Relaxed structures from a DFT study of interstitial Pt in MgAl2O4 (Fd-3m)

They can include metastable forms and reference structures, such as a clean host or a free molecule. Learned potentials proposed many of the starting structures, and made any amorphous part.

A periodic cell (Al52Mg26O104Pt, charge +2), relaxed in r2SCAN with forces of up to 0.14 eV/Å left:
183
Lattice="12.1271 4.0424 0 4.0424 0 12.1271 0 -12.1271 4.0424" pbc="T T T"
Mg 9.083 1.047 1.02
O 10.009 -2.156 1.897
O 1.923 -2.112 1.913
O 4.146 0.122 1.908
O 12.243 0.142 1.911
Al 2.029 -4.026 2.015
Al 8.082 -2.021 2.016
Al 6.059 0.001 2.008
Al 12.124 2.047 2.021
O 3.94 -4.142 2.115
O 6.172 -1.918 2.109
O 7.967 -0.111 2.103
O 10.213 2.164 2.118
Mg 7.062 -5.062 3.031
Mg 3.041 -1.004 3.034
Mg 11.095 -0.968 2.993
O 6.15 -8.19 3.937
O 12.019 -5.957 3.942
O 3.939 -5.949 3.91
O 10.217 -4.161 3.903
O 2.14 -4.14 3.909
O 7.964 -1.906 3.906
O 6.159 -0.107 3.91
O 12.014 2.162 3.914
Al 8.067 -8.079 4.047
Al 2.04 -6.051 3.994
Al 10.097 -6.066 4.041
Al 4.041 -4.039 4.03
Al 12.124 -4.042 4.006
O 12.236 -2.117 4.047
Al 6.058 -2.022 4.027
Al 8.066 0.017 4.013
Al 10.085 2.05 4.014
O 1.904 -7.967 4.122
O 9.982 -7.965 4.147
O 8.184 -6.167 4.148
O 5.946 -3.932 4.14
O 4.154 -2.126 4.149
O 9.961 0.148 4.099
O 8.163 1.934 4.128
O 4.147 -10.214 4.155
O 1.931 0.132 4.164
Mg 1.026 -11.113 5.048
Mg 9.063 -3.062 5.002
Mg 5.044 1.028 5.014
Mg 13.17 1.064 5
Mg 5.029 -7.064 5.05
O 1.899 -6.141 5.877
O 12.201 -3.88 5.892
O 5.953 -2.134 5.946
Al 12.107 -1.929 5.869
O 8.17 0.132 5.92
O 9.962 1.953 5.918
O 5.926 -10.204 5.955
Al 1.961 -8.031 6.026
O 8.181 -7.961 5.955
O 9.987 -6.157 5.951
Al 6.037 -4.047 6.048
O 4.142 -3.94 5.954
O 11.961 0.007 6.042
Al 10.081 0.06 5.996
Al 4.016 -10.089 6.053
Al 10.103 -8.061 6.055
Al 8.072 -6.062 6.056
Al 4.052 -2.025 6.052
O 10.156 -1.87 6.068
Al 2.066 -0.013 6.064
O 2.094 -9.943 6.189
O 3.868 -8.15 6.206
O 12.023 -8.169 6.169
O 6.15 -5.96 6.185
O 7.934 -4.148 6.157
O 2.153 -1.894 6.165
O 3.961 -0.083 6.18
Mg 7.078 -1.005 7.041
Mg 7.053 -9.077 7.06
Mg 2.989 -5.066 7.073
Mg 11.133 -5.039 7.059
O 12.053 -1.666 7.64
Al 10.022 -1.97 7.916
O 10.186 -0.08 7.919
O 3.871 -9.927 7.983
O 10.215 -8.175 7.967
O 1.927 -8.105 8.039
O 7.935 -5.96 7.985
O 6.163 -4.146 7.988
Al 8.045 -4.059 8.048
O 3.941 -1.908 7.961
Al 12.127 0.118 8.004
Al 1.976 -10.115 8.067
Al 12.125 -8.088 8.071
Al 4.07 -8.05 8.063
Al 6.049 -6.06 8.087
O 9.873 -3.986 8.108
Al 4.096 -0.053 8.118
Al 14.16 2.047 8.081
O 5.922 -7.982 8.227
O 4.138 -6.169 8.223
O 12.225 -6.195 8.224
O 8.198 -2.099 8.236
O 6.005 0.068 8.226
O 14.045 0.157 8.174
O 12.241 1.966 8.179
Pt 12.267 -3.081 8.874
Mg 9.068 -7.093 9.074
Mg 5.023 -3.025 9.079
Mg 9.093 1.014 9.087
O 10.52 -2.296 9.754
O 12.236 0.134 9.947
O 4.024 -7.998 10.032
O 12.277 -8.001 10.007
O 5.935 -6.187 10.018
O 14.08 -6.096 10.016
O 8.206 -3.872 10.012
O 4.178 0.075 10.039
O 14.032 1.935 9.989
Al 8.064 -10.094 10.079
Al 6.059 -8.097 10.133
Al 12.114 -6.182 10.148
Al 4.083 -5.972 10.143
Al 10.047 -4.136 10.072
Mg 14.144 -3.783 10.052
Al 7.908 -2.029 10.09
Al 6.068 0.001 10.132
Al 14.139 0.019 10.089
Al 12.12 2.035 10.106
O 6.137 -9.995 10.226
O 7.949 -8.19 10.213
O 10.203 -5.985 10.206
O 3.939 -4.106 10.233
O 6.113 -1.915 10.229
O 8.009 -0.16 10.207
O 10.204 2.132 10.214
O 14.333 -1.872 10.284
O 12.14 -4.365 10.351
Mg 11.094 -9.094 11.097
Mg 7.066 -5.043 11.128
Mg 11.197 -1.002 11.109
Mg 15.145 3.028 11.135
Mg 3.198 -9.352 11.307
O 7.981 -9.996 12.003
O 6.154 -8.212 12.023
O 14.297 -8.162 12.015
O 10.217 -4.153 11.974
O 8.003 -1.924 11.968
O 6.206 -0.115 12.027
O 14.25 -0.069 12.031
O 12.001 2.135 12.017
Al 8.08 -8.083 12.122
Al 10.094 -6.09 12.139
O 11.993 -6.011 12.062
O 3.964 -5.908 12.054
Al 4.044 -3.998 12.144
O 14.101 -3.965 12.137
Al 8.105 -0.003 12.124
Al 6.124 -10.14 12.163
O 9.982 -7.983 12.229
O 8.193 -6.168 12.219
Al 12.106 -4.086 12.197
O 5.961 -3.904 12.233
O 12.263 -2.17 12.237
Al 6.049 -2.007 12.153
Al 14.176 -1.948 12.172
O 10.004 0.098 12.217
O 4.277 -10.323 12.347
O 4.154 -2.104 12.254
Mg 9.097 -3.038 13.121
Mg 5.065 -7.066 13.15
Mg 13.137 -7.116 13.17
O 8.187 -7.966 14.023
O 9.988 -6.169 14.029
O 12.264 -3.959 14.033
O 6.007 -10.245 14.081
Al 10.092 -8.086 14.148
Al 8.089 -6.052 14.136
Al 14.177 -4.063 14.142
Al 4.081 -10.148 14.205
O 3.946 -8.225 14.23
O 14.281 -5.965 14.233
O 6.19 -5.937 14.233
O 11.996 -8.196 14.273
Mg 7.094 -9.078 15.163
Al 10.1 -10.099 16.165

A periodic cell (Al24Mg12O48Pt, charge -1, atomic moments summing to 0.8 μB), relaxed in r2SCAN with forces of up to 0.21 eV/Å left:
85
Lattice="-8.0847 -4.0424 4.0424 -4.0424 4.0424 8.0847 -4.0424 8.0847 -4.0424" pbc="T T T"
Al -4.037 6.057 -2.088
O -5.929 6.132 -1.985
O -4.111 6.157 -0.192
O -5.856 7.895 -0.249
Al -2.07 1.932 -0.089
O -9.944 3.999 -0.051
Al -6.017 6.016 -0.052
Al -8.042 4.078 0.019
O -3.97 1.878 0.081
O -6.138 4.121 0.094
O -7.917 5.954 0.142
Mg -11.138 5.135 0.961
Mg -7.111 1.027 1.095
Mg -6.168 8.731 1.385
O -2.051 1.812 1.727
Al -2.01 -0.047 1.915
O -3.926 0.093 1.878
O -10.229 1.928 1.909
O -7.921 4.143 1.945
O -6.028 5.858 1.881
Al -3.956 2.003 2.018
O -12.188 3.917 2.033
Al -5.989 4.004 2.022
O -8.285 -0.11 2.131
O -4.138 3.936 2.089
Al -8.009 6.026 2.051
O -9.971 6.219 2.112
O -5.917 2.102 2.202
O -7.567 7.74 2.334
Mg -9.174 3.1 2.992
Mg -5.062 6.989 3.122
Mg -5.043 -0.867 3.188
O -3.367 2.351 3.705
O -8.299 -1.944 3.894
O -10.134 -0.152 3.884
Al -12.095 4.032 3.908
O -9.983 7.992 3.867
O -5.907 3.87 3.962
Al -10.12 6.09 4.017
O -8.233 6.098 3.986
Al -8.036 8.066 4.037
Al -8.311 -0.036 4.053
O -6.551 0.016 4.106
O -8.207 1.923 4.149
Al -6.335 2 4.077
Al -3.949 4.028 4.071
O -12.058 5.982 4.128
O -7.94 9.98 4.122
O -10.279 4.18 4.152
O -6.065 8.244 4.204
Mg -11.159 1.016 5.026
Pt -4.376 1.061 5.013
Mg -11.151 9.146 4.96
Mg -7.103 4.955 5.07
O -12.205 4.208 5.92
O -10.267 5.978 5.938
O -7.982 8.18 5.907
Al -6.357 0.028 6.038
O -8.249 0.081 5.993
O -6.572 1.99 6.045
O -3.901 4.173 5.988
Al -6.09 8.077 6.042
Al -8.336 2.03 6.09
Al -10.216 4.083 6.082
O -6.003 6.145 6.12
Al -12.084 6.2 6.088
O -10.175 2.196 6.201
O -8.355 3.97 6.167
O -12.173 8.068 6.203
O -13.925 6.322 6.257
Mg -5.06 2.893 6.924
Mg -9.083 7.059 7.041
Mg -9.397 -1.106 7.162
O -8.316 2.191 7.996
O -10.102 3.986 7.985
O -12.181 6.232 8.017
Al -8.136 4.041 8.066
O -6.217 4.058 8.079
Al -14.109 6.119 8.121
Al -10.155 2.104 8.182
O -10.117 0.285 8.294
O -12.025 1.901 8.256
Al -12.148 2.025 10.135
O -10.232 2.016 10.104
Al -10.075 0.104 10.16

A periodic cell (Al52Mg26O104Pt, charge +4), relaxed in r2SCAN with forces of up to 0.17 eV/Å left:
183
Lattice="12.1271 4.0424 0 4.0424 0 12.1271 0 -12.1271 4.0424" pbc="T T T"
Al 6.058 2.011 0.005
Mg 9.081 1.034 1.022
O 10.014 -2.171 1.899
O 1.919 -2.133 1.928
O 4.143 0.108 1.932
O 12.238 0.111 1.927
Al 2.014 -4.048 2.033
Al 8.085 -2.013 2.046
Al 6.064 -0.007 2.03
Al 12.138 2.02 2.025
O 3.923 -4.173 2.144
O 6.185 -1.929 2.136
O 7.984 -0.121 2.129
O 10.224 2.135 2.136
Mg 7.05 -5.057 3.042
Mg 3.03 -1.018 3.048
Mg 11.115 -1.012 3.027
O 6.148 -8.209 3.934
O 3.917 -5.982 3.939
O 2.111 -4.175 3.94
O 10.235 -4.175 3.948
Al 12.117 -4.064 3.946
O 7.98 -1.919 3.933
O 6.178 -0.12 3.933
O 12.022 2.14 3.936
Al 8.055 -8.111 4.029
Al 2.024 -6.065 4.034
Al 10.061 -6.112 3.992
O 12.006 -5.952 3.971
Al 6.058 -2.03 4.047
Al 8.086 -0.002 4.042
Al 10.101 2.022 4.035
O 9.969 -8.009 4.12
O 8.155 -6.198 4.117
Al 4.025 -4.055 4.05
O 10.005 0.115 4.144
O 4.142 -10.215 4.176
O 1.852 -8.011 4.18
O 5.938 -3.946 4.155
O 12.205 -2.196 4.164
O 4.144 -2.142 4.158
O 1.899 0.144 4.164
O 8.197 1.914 4.155
Mg 1.048 -11.14 5.038
Mg 9.089 -3.037 5.04
Mg 5.065 1.006 5.038
Mg 13.15 1.017 5.049
Mg 5.048 -7.084 5.052
O 8.154 -8.007 5.945
O 9.885 -6.261 5.858
O 1.886 -6.188 5.943
O 10.003 1.928 5.938
O 5.936 -10.219 5.972
Al 2.051 -8.075 6.026
Al 10.068 -8.135 6.025
Al 8.026 -6.104 6.023
Al 6.019 -4.056 6.042
O 4.129 -3.953 5.956
O 5.946 -2.152 5.956
Al 12.119 -1.942 6.003
Al 10.107 0.041 6.034
O 8.204 0.115 5.953
Al 4.049 -10.118 6.064
Al 4.039 -2.035 6.06
O 10.221 -1.892 6.146
Al 2.056 -0.03 6.075
Al 8.083 2.018 6.06
O 2.113 -9.962 6.201
O 3.9 -8.169 6.219
O 12.012 -8.154 6.184
O 6.154 -5.971 6.194
O 7.966 -4.17 6.162
O 2.131 -1.902 6.168
O 3.939 -0.094 6.175
O 12.027 -0.101 6.177
O 12.237 -3.922 6.261
Mg 11.027 -5.345 6.887
Mg 7.071 -1.016 7.042
Mg 7.063 -9.117 7.084
Mg 3.01 -5.072 7.093
O 3.903 -9.947 7.998
O 10.228 -8.162 7.964
O 7.994 -5.922 7.98
O 6.131 -4.162 7.977
Al 7.961 -4.039 8.015
O 3.925 -1.916 7.965
Al 10.055 -1.91 8.005
O 12.016 -1.935 7.977
O 10.229 -0.085 7.954
Al 2.046 -10.141 8.069
O 1.971 -8.127 8.061
Al 4.106 -8.068 8.081
Al 12.122 -8.126 8.073
Al 6.053 -6.07 8.096
O 10.273 -3.891 8.081
Al 12.304 -3.67 8.14
O 8.216 -2.184 8.145
Al 4.082 -0.055 8.113
Al 12.154 0.026 8.099
Al 14.146 2.024 8.087
O 5.953 -7.985 8.236
O 4.147 -6.188 8.221
O 12.245 -6.032 8.211
O 5.996 0.066 8.221
O 14.039 0.115 8.193
O 12.241 1.92 8.187
Mg 9.059 -7.112 9.085
Mg 5.032 -3.009 9.097
Mg 9.102 1.024 9.098
O 8.142 -3.923 9.94
O 9.967 -2.034 9.93
O 4.008 -7.983 10.019
O 12.264 -7.959 9.982
O 5.94 -6.195 10.015
O 14.061 -6.061 10.002
O 12.148 -4.121 10.005
Mg 14.084 -3.692 10.005
O 4.175 0.066 10.037
O 12.233 0.117 9.988
O 14.032 1.915 9.987
Al 6.075 -8.101 10.14
Al 12.173 -6.136 10.13
Al 4.076 -5.975 10.134
Pt 10.126 -4.029 10.082
Al 8.043 -1.972 10.097
Al 6.078 -0.014 10.126
Al 14.141 0.018 10.105
Al 12.119 2.023 10.105
O 6.152 -9.997 10.231
O 7.967 -8.198 10.228
O 10.271 -6.034 10.238
O 3.943 -4.115 10.236
O 6.187 -1.929 10.214
O 7.991 -0.113 10.21
O 10.207 2.125 10.221
O 14.286 -1.854 10.257
Mg 11.124 -9.106 11.111
Mg 11.154 -0.987 11.136
Mg 15.155 2.995 11.126
Mg 7.047 -5.071 11.15
Mg 3.201 -9.31 11.275
O 7.986 -9.998 12.014
O 6.158 -8.213 12.023
O 14.271 -8.168 12.007
O 3.946 -5.928 12.038
O 12.053 -5.904 11.988
O 7.998 -1.933 11.994
O 6.204 -0.134 12.026
O 14.257 -0.076 12.04
O 12 2.121 12.014
Al 8.085 -8.095 12.132
O 10.249 -4.173 12.088
Al 4.049 -4.013 12.149
O 14.056 -3.952 12.091
Al 6.074 -2.03 12.143
Al 8.098 -0.006 12.137
Al 6.117 -10.148 12.162
O 10.011 -7.983 12.234
O 8.213 -6.171 12.224
Al 10.108 -6.121 12.178
Al 12.156 -4.045 12.247
O 12.243 -2.173 12.24
Al 14.17 -1.936 12.165
O 4.25 -10.319 12.331
O 5.961 -3.929 12.252
O 4.167 -2.121 12.259
O 9.993 0.1 12.25
Mg 5.063 -7.069 13.132
Mg 13.13 -7.1 13.151
Mg 9.056 -3.014 13.186
O 8.19 -7.974 14.029
O 9.999 -6.179 14.038
O 5.984 -10.241 14.084
O 12.281 -3.961 14.063
Al 4.08 -10.169 14.189
O 3.934 -8.225 14.22
Al 10.096 -8.107 14.162
Al 8.078 -6.072 14.156
O 14.275 -5.96 14.232
Al 14.174 -4.06 14.164
O 11.996 -8.2 14.25
O 6.164 -5.972 14.27
Mg 7.09 -9.093 15.168

A periodic cell (Al52Mg26O104Pt), relaxed in r2SCAN:
183
Lattice="12.1271 4.0424 0 4.0424 0 12.1271 0 -12.1271 4.0424" pbc="T T T"
Mg 9.082 1.03 1.016
O 10.005 -2.159 1.888
O 1.887 -2.106 1.937
O 4.181 0.089 1.89
O 12.22 0.135 1.929
Al 2.015 -4.021 2.02
Al 8.087 -2.031 2.016
Al 6.088 -0.027 1.986
Al 12.104 2.046 2.036
O 3.926 -4.136 2.11
O 6.185 -1.936 2.126
O 7.991 -0.131 2.125
O 10.193 2.16 2.141
Mg 7.056 -5.05 3.032
Mg 3.04 -0.992 3.023
Mg 11.097 -0.997 3.016
O 6.166 -8.2 3.924
O 3.96 -5.955 3.861
O 11.998 -5.953 3.933
O 2.128 -4.153 3.9
O 10.212 -4.139 3.923
O 7.981 -1.935 3.933
O 6.187 -0.135 3.918
O 12.002 2.177 3.929
Al 2.06 -6.092 3.958
Al 4.019 -4.049 4.037
Al 12.135 -4.046 4.015
Al 6.055 -2.038 4.037
Al 8.084 -0.013 4.035
Al 10.089 2.033 4.044
O 4.186 -10.246 4.135
Al 8.07 -8.068 4.053
O 1.91 -8.017 4.063
Al 10.091 -6.038 4.068
O 5.923 -3.939 4.146
O 4.137 -2.127 4.147
O 12.248 -2.131 4.075
O 9.968 0.112 4.135
O 9.982 -7.936 4.177
O 8.181 -6.154 4.16
O 1.922 0.139 4.157
O 8.17 1.907 4.153
Mg 0.995 -11.105 5.048
Mg 5.034 -7.065 5.016
Mg 5.079 0.995 5.024
Mg 13.18 1.077 4.994
Mg 9.094 -3.044 5.088
O 2.039 -6.229 5.765
O 5.985 -10.247 5.93
O 12.271 -3.912 5.89
O 5.92 -2.141 5.943
Al 12.196 -1.968 5.934
Al 4.073 -10.135 6.032
Al 2.046 -8.088 6.001
O 8.181 -7.953 5.964
O 9.989 -6.117 5.989
O 4.085 -3.95 5.959
O 11.96 0.047 6.026
O 8.2 0.094 5.957
O 9.962 1.928 5.953
O 2.153 -10.01 6.13
O 3.971 -8.236 6.12
Al 10.092 -8.039 6.084
Al 8.06 -6.045 6.074
Al 5.99 -4.062 6.057
Al 4.023 -2.026 6.057
Al 10.123 0.007 6.052
Al 8.075 2.014 6.06
O 12.001 -8.165 6.178
O 6.132 -5.968 6.163
O 7.903 -4.148 6.174
O 2.138 -1.855 6.168
O 10.27 -1.933 6.215
O 3.942 -0.064 6.173
Mg 7.037 -1.013 7.046
Mg 7.064 -9.098 7.062
Mg 2.84 -5.12 7.131
Mg 11.142 -4.92 7.138
O 12.711 -1.512 7.572
O 3.965 -10.037 7.935
O 2.217 -8.25 7.927
Al 2.034 -10.117 8.017
O 10.197 -8.174 7.991
Al 4.069 -8.116 8.01
O 7.878 -5.986 7.977
O 6.087 -4.174 7.972
O 3.959 -1.852 7.966
O 10.273 -0.163 7.987
Al 12.198 0.129 8.018
Al 12.114 -8.058 8.075
Al 6.001 -6.086 8.068
Al 7.953 -4.074 8.097
Al 9.949 -2.066 8.12
Al 4.089 -0.009 8.101
Al 14.184 2.109 8.108
O 5.92 -8.012 8.217
O 4.121 -6.2 8.201
O 12.237 -6.167 8.191
O 9.77 -4.029 8.211
O 8.089 -2.142 8.198
O 5.984 0.096 8.215
O 14.172 0.298 8.238
O 12.26 1.992 8.185
Pt 12.132 -2.792 8.846
Mg 9.042 -7.065 9.082
Mg 5.013 -3.014 9.087
Mg 9.119 0.972 9.097
Mg 14.035 -3.771 9.819
O 4.026 -8.012 10.02
O 12.259 -7.947 9.998
O 5.912 -6.22 10.011
O 14.046 -6.045 9.988
O 8.048 -3.965 10.019
O 4.159 0.102 10.026
O 12.274 0.169 9.963
O 14.044 1.997 10.029
Al 2.043 -12.097 10.099
Al 6.041 -8.115 10.12
Al 12.073 -6.093 10.097
Al 4.065 -6.007 10.127
Al 9.952 -4.068 10.119
O 9.781 -2.162 10.082
Al 7.967 -2.044 10.136
Al 6.06 0.001 10.133
Al 14.167 0.051 10.101
Al 12.144 2.051 10.112
O 6.155 -10.015 10.236
O 7.949 -8.205 10.216
O 10.168 -5.972 10.218
O 6.11 -1.903 10.24
O 7.951 -0.118 10.216
O 10.227 2.129 10.199
O 11.976 -4.231 10.286
O 3.957 -4.117 10.255
O 14.338 -1.881 10.265
Mg 11.156 -1.087 10.977
Mg 11.11 -9.082 11.085
Mg 6.996 -5.085 11.161
Mg 15.156 3.071 11.165
Mg 3.153 -9.271 11.279
O 7.992 -10.013 12.022
O 6.157 -8.221 12.021
O 14.288 -8.119 12.009
O 11.997 -5.967 12.016
O 10.168 -4.171 12.022
O 7.912 -1.912 12.046
O 6.167 -0.096 12.035
O 14.256 -0.081 12.032
O 12.022 2.151 12.018
Al 8.086 -8.096 12.12
Al 10.089 -6.081 12.124
O 3.955 -5.931 12.055
O 14.044 -3.947 12.112
Al 14.155 -1.975 12.138
Al 8.103 -0.021 12.112
Al 10.127 1.995 12.106
Al 6.114 -10.135 12.164
O 9.992 -7.981 12.224
O 8.181 -6.188 12.223
Al 4.035 -4.017 12.156
Al 12.07 -4.049 12.155
O 12.235 -2.147 12.237
Al 6.03 -1.997 12.158
O 10.033 0.068 12.193
O 4.24 -10.278 12.318
O 5.93 -3.907 12.26
O 4.132 -2.106 12.27
Mg 5.057 -7.084 13.147
Mg 9.075 -3.011 13.124
Mg 13.116 -7.072 13.151
O 8.199 -7.978 14.018
O 9.999 -6.175 14.02
O 12.25 -3.957 14.02
O 5.978 -10.229 14.068
Al 10.102 -8.09 14.143
Al 8.096 -6.049 14.118
Al 14.151 -4.055 14.142
Al 4.062 -10.131 14.191
O 3.919 -8.217 14.225
O 6.184 -5.944 14.214
O 14.259 -5.95 14.243
O 12.006 -8.176 14.27
Mg 7.123 -9.123 15.146

A periodic cell (Al52Mg26O104Pt, charge -2), relaxed in r2SCAN with forces of up to 0.10 eV/Å left:
183
Lattice="12.1271 4.0424 0 4.0424 0 12.1271 0 -12.1271 4.0424" pbc="T T T"
Al 6.096 1.927 0.174
Mg 9.602 0.418 1.606
O 1.856 -2.164 1.902
O 9.995 -2.063 1.895
O 4.029 -0.02 1.908
O 12.113 0.105 1.885
Al 1.978 -4.045 2.01
Al 8.045 -2.112 2.045
Al 12.124 2.056 2.019
O 3.847 -4.108 2.11
Al 5.983 -0.159 2.086
O 6.144 -2.026 2.152
O 7.913 -0.244 2.187
O 10.25 2.168 2.161
O 5.809 1.578 2.271
Mg 7.006 -5.26 3.031
Mg 2.968 -1.083 3.065
Mg 11.199 -1.115 3.104
O 6.347 -7.122 3.419
O 3.9 -5.937 3.894
O 12.104 -5.892 3.893
O 2.085 -4.155 3.915
O 10.288 -4.112 3.904
O 12.027 2.118 3.948
Al 2.054 -6.074 4.03
Al 4.031 -4.065 4.027
Al 12.185 -4.044 4.014
O 7.984 -2 3.951
O 6.16 -0.278 4.025
Al 8.029 -0.048 4.048
O 9.98 0.104 4.025
Al 10.094 2.065 4.041
O 1.958 -7.978 4.126
Al 10.19 -6.042 4.079
Al 6.077 -2.127 4.067
O 8.177 1.896 4.109
O 4.152 -10.251 4.221
O 5.949 -3.994 4.151
O 4.143 -2.176 4.151
O 12.297 -2.167 4.163
O 1.922 0.11 4.175
O 10.311 -7.842 4.261
O 8.357 -6.042 4.286
Al 7.669 -7.825 4.388
Mg 0.987 -11.116 5.042
Mg 5.088 -7.098 4.987
Mg 9.125 -3.084 5.048
Mg 5.072 1.009 4.962
O 6.218 -8.643 5.109
Mg 13.143 1.013 5.06
O 1.92 -6.17 5.942
O 4.14 -3.948 5.939
O 12.27 -3.923 5.941
O 8.212 0.096 5.919
O 10 1.903 5.919
O 10.124 -6.053 6.036
O 5.953 -2.183 5.965
Al 4.058 -2.026 6.037
Al 12.147 -2.031 6.05
Al 10.104 0.007 6.032
Al 4.025 -10.16 6.117
Al 2.038 -8.093 6.054
Al 10.181 -7.995 6.081
Al 6.055 -4.074 6.066
O 2.149 -1.9 6.139
O 10.218 -1.895 6.134
O 3.965 -0.102 6.138
O 12 -0.126 6.113
O 2.11 -10.01 6.184
O 3.881 -8.186 6.184
O 12.089 -8.19 6.239
O 8.343 -7.782 6.172
O 6.213 -5.932 6.185
Al 8.22 -5.938 6.168
O 7.985 -4.084 6.229
Mg 7.019 -9.121 6.873
Mg 3.048 -5.073 7.047
Mg 7.061 -1.006 7.033
Mg 11.197 -4.968 7.147
O 3.953 -1.9 7.92
O 12.008 -1.9 7.931
O 10.204 -0.071 7.939
O 3.867 -9.982 8.018
O 2.1 -8.18 7.973
O 10.272 -8.18 8.018
O 7.986 -5.856 8.041
O 6.151 -4.134 7.987
Al 12.135 -0.002 8.029
Al 14.165 2.02 8.022
Al 2.011 -10.09 8.091
Al 4.036 -8.079 8.05
Al 12.153 -8.088 8.114
Al 6.072 -6.072 8.054
Al 8.059 -3.971 8.108
Al 10.093 -1.961 8.065
Al 4.058 0.007 8.055
O 14.044 0.093 8.124
O 12.231 1.866 8.08
O 5.954 -7.986 8.158
O 4.15 -6.173 8.175
O 12.26 -6.167 8.21
O 9.999 -3.85 8.179
O 8.187 -2.07 8.191
O 5.967 0.117 8.173
Mg 9.081 -7.07 9.053
Mg 5.025 -3.004 9.074
Mg 13.142 -2.987 9.062
Mg 9.103 1.059 9.12
O 12.232 0.1 9.897
O 14.114 1.905 9.856
Al 6.055 -8.098 10.04
O 4.145 -7.968 9.967
O 12.254 -7.956 10.006
O 5.936 -6.176 9.956
O 14.043 -6.159 10.005
Al 10.132 -3.953 10.049
O 8.197 -3.86 9.982
O 10.01 -2.041 9.971
O 4.16 0.116 9.967
Al 12.076 2.107 9.964
Al 2.05 -12.105 10.097
Al 8.074 -10.101 10.051
O 7.954 -8.208 10.149
Al 4.041 -6.061 10.066
Al 12.138 -6.033 10.086
O 10.212 -5.892 10.118
Al 8.089 -1.972 10.106
Al 6.057 0.011 10.094
Al 14.127 0.031 10.061
O 6.171 -10.019 10.177
O 3.93 -4.153 10.183
O 12.04 -4.113 10.16
O 6.161 -1.901 10.193
O 14.258 -1.9 10.183
O 7.969 -0.081 10.228
Mg 7.014 -4.99 11.024
Mg 3.05 -9.084 11.095
Mg 11.109 -9.056 11.106
Mg 11.161 -0.931 11.149
Mg 15.097 3.049 11.101
O 12.002 -5.901 11.948
O 10.216 -4.049 11.885
O 7.984 -9.986 11.977
O 6.157 -8.212 11.956
O 14.294 -8.179 11.973
O 3.932 -5.963 11.977
Al 10.028 -5.971 11.965
O 7.936 -1.934 12.002
O 6.137 -0.116 11.998
O 14.264 -0.145 11.982
Al 6.076 -10.108 12.092
Al 8.048 -8.045 12.055
O 9.917 -7.898 12.1
O 8.073 -6.151 12.094
Al 4.027 -4.039 12.075
Al 12.111 -4.03 12.097
Al 6.031 -2.018 12.103
Al 14.148 -2.043 12.075
O 4.167 -10.206 12.214
O 5.905 -3.934 12.221
O 14.048 -3.924 12.225
O 4.13 -2.131 12.215
O 12.242 -2.142 12.234
Al 8.044 -0.024 12.163
Pt 12.589 2.133 12.239
O 9.935 0.032 12.297
Mg 5.074 -7.075 13.079
Mg 13.173 -7.011 13.053
Mg 9.073 -3.087 13.105
O 9.862 -5.844 13.714
O 11.956 -8.217 13.815
O 5.987 -10.201 14.011
O 8.192 -7.901 13.966
Al 10.149 -7.934 13.992
O 12.245 -3.982 14.036
Al 4.066 -10.093 14.126
Al 8.063 -6.004 14.055
Al 14.159 -4.052 14.139
O 3.952 -8.166 14.213
O 6.133 -5.936 14.227
O 14.291 -5.946 14.247
O 10.138 -9.88 14.347
Mg 7.159 -9.096 15.143
